How well do first-principles methods describe (NH4)2S2O5 (Pnma)?

### Volume
| source | value | notes |
|---|---|---|
| lab | 9.61 Å³/atom | diffraction |
| r²SCAN+rVV10 | 9.11 Å³/atom | calculated |